Computed values

Ag1 Se2 Y1 (space group P2_12_12_1) by r2SCAN → cell volume per atom 24.9 Å3/atom
Pt1 Te5 (space group P2/m) by SevenNet-l3i5 (machine-learned potential) → cell volume per atom 29.7 Å3/atom
La1 Mg1 N1 S1 (space group Pmc2_1) by MACE-MPA-0 (machine-learned potential) → cell volume per atom 20.1 Å3/atom
Ba2 Br1 C1 Cl1 N2 (space group P1) by HSE06 → cell volume per atom 26.0 Å3/atom
Ga1 Hf6 In1 N1 (space group P3m1) by mBEEF → cell volume per atom 18.4 Å3/atom
Ca3 Ga3 Hf1 Ir3 Ti2 (space group Imm2) by PET-OMat-S+D3(BJ) (machine-learned potential) → cell volume per atom 16.6 Å3/atom
In1 Li2 Ni1 (space group F-43m) by r2SCAN → cell volume per atom 14.6 Å3/atom
rock-salt SnSe (space group Fm-3m) by PBEsol → cell volume per atom 26.3 Å3/atom; vs lab value: volume 27.27 Å³/atom (diffraction)
Co1 Ni5 Ti6 (space group C2/m) by MACE-MPA-0 (machine-learned potential) → cell volume per atom 13.9 Å3/atom
Ge1 S3 Zn1 (space group R-3) by rev-vdW-DF2 → cell volume per atom 19.3 Å3/atom
Ag1 Cu1 Hf2 K2 S6 (space group Amm2) by r2SCAN → cell volume per atom 22.0 Å3/atom
Cd2OS (space group Pmmn) by HSE06 → cell volume per atom 17.6 Å3/atom
Mo2 S3 Te1 (space group C2/m) by rVV10 → cell volume per atom 20.7 Å3/atom
Ca3 Si2 Sn1 Sr3 (space group P-62c) by GAM → cell volume per atom 33.1 Å3/atom
Cr1 Ni4 (space group I4/m) by MACE-MPA-0 (machine-learned potential) → cell volume per atom 11.1 Å3/atom
Ba2 H2 Te1 (space group I4/mmm) by PBE0 → cell volume per atom 26.8 Å3/atom
Ba3Lu4O9 (space group R3) by MACE-MPA-0 (machine-learned potential) → cell volume per atom 16.4 Å3/atom; vs lab value: volume 16.24 Å³/atom (diffraction)
Te4 Ti2 Zr1 (space group C2/m) by r2SCAN → cell volume per atom 25.7 Å3/atom
Ir1 Si3 U1 (space group I4mm) by r2SCAN → cell volume per atom 17.1 Å3/atom
Sb3 Sc1 Se4 Te2 (space group Cm) by PET-OMat-S+D3(BJ) (machine-learned potential) → cell volume per atom 27.2 Å3/atom
Pd1 Ru6 (space group C2/m) by GFN1-xTB (tight binding) → cell volume per atom 14.4 Å3/atom
Ga3 In1 Se1 Te3 (space group Cm) by PET-OMat-S+D3(BJ) (machine-learned potential) → cell volume per atom 29.8 Å3/atom
Cu1 La1 Mg1 P2 (space group P3m1) by r2SCAN → cell volume per atom 20.6 Å3/atom
Bi1 Ni1 Sn1 (space group R-3m) by SevenNet-l3i5 (machine-learned potential) → cell volume per atom 23.8 Å3/atom
FrVTe2 (space group C2/c) by r2SCAN → cell volume per atom 43.0 Å3/atom
Nb1 Ni3 (space group P6_3/mmc) by HSEsol → cell volume per atom 11.6 Å3/atom; vs lab value: Nb1 Ni3 (Pmmn): volume 12.32 Å³/atom (diffraction)
Ge1 S4 Sr2 (space group Fddd) by HSE06 → cell volume per atom 28.0 Å3/atom
Al6 Co5 Pt1 (space group Cmmm) by PBEsol → cell volume per atom 11.8 Å3/atom
Ga5 Ge6 O30 Sc7 (space group P1) by PBEsol → cell volume per atom 12.0 Å3/atom
Ge1 Y1 (space group I4_1/amd) by r2SCAN → cell volume per atom 22.8 Å3/atom
C3 O2 Ti6 (space group C2/m) by PBEsol → cell volume per atom 10.6 Å3/atom
Cu4 Hg2 S1 Si2 Te7 (space group P1) by PET-MAD-S 1.6+D3(BJ) (machine-learned potential) → cell volume per atom 26.5 Å3/atom